Computed values

| Compound | Symmetry | System | Theory | Remark | Highest zone-center phonon [cm-1] | lab value |
|---|---|---|---|---|---|---|
| diamond cubic Si | Fd-3m | - | SevenNet-0 (machine-learned potential) | without LO-TO splitting | 417 | highest zone-centre phonon 520 cm⁻¹ (Raman scattering) |
| W2MoSi6 | No. 21 | -0.5% uniaxial strain along [001] | DFT-PBEsol | without LO-TO splitting | 429 | - |
| Cd2Sn2SeTe3 | No. 123 | - | MACE-MPA-0 (machine-learned potential) | without LO-TO splitting | 117 | - |
| IrSi | No. 198 | - | DFT-PBE | without LO-TO splitting | 342 | - |
| Nb4VC5 | No. 166 | - | PET-OMAD-S (machine-learned potential) | without LO-TO splitting | 654 | - |
| InGaSeTe | No. 187 | +0.5% biaxial strain in the (0001) plane | PET-OMat-S+D3(BJ) (machine-learned potential) | without LO-TO splitting | 269 | - |
| α-cristobalite SiO2 | No. 92 | at 1.5 GPa | PBE+D3(BJ)-ATM | without LO-TO splitting | 1132 | SiO2 (P41212) at ambient pressure: highest zone-centre phonon 1196 cm⁻¹ (powder, infrared spectroscopy) |
| BAlAsN | No. 156 | - | PET-OMat-S (machine-learned potential) | without LO-TO splitting | 812 | - |
| BeZnS2 | No. 156 | - | PBE+D3(BJ) | without LO-TO splitting | 576 | - |
| NbAs | No. 109 | +2.4% biaxial strain in the (001) plane | DFT-PBE | without LO-TO splitting | 244 | unstrained NbAs (non-centrosymmetric body-centred tetragonal (NbAs type), I41md): highest zone-centre phonon 268.2 cm⁻¹ (single crystal, 300 K, polarized micro-Raman) |
| Mg2AsCl | No. 156 | -2.4% biaxial strain in the (0001) plane | PBE+D3(BJ) | without LO-TO splitting | 352 | - |
| Hg5ZnSSe5 | No. 6 | - | Stillinger-Weber (force field) | without LO-TO splitting | 400 | - |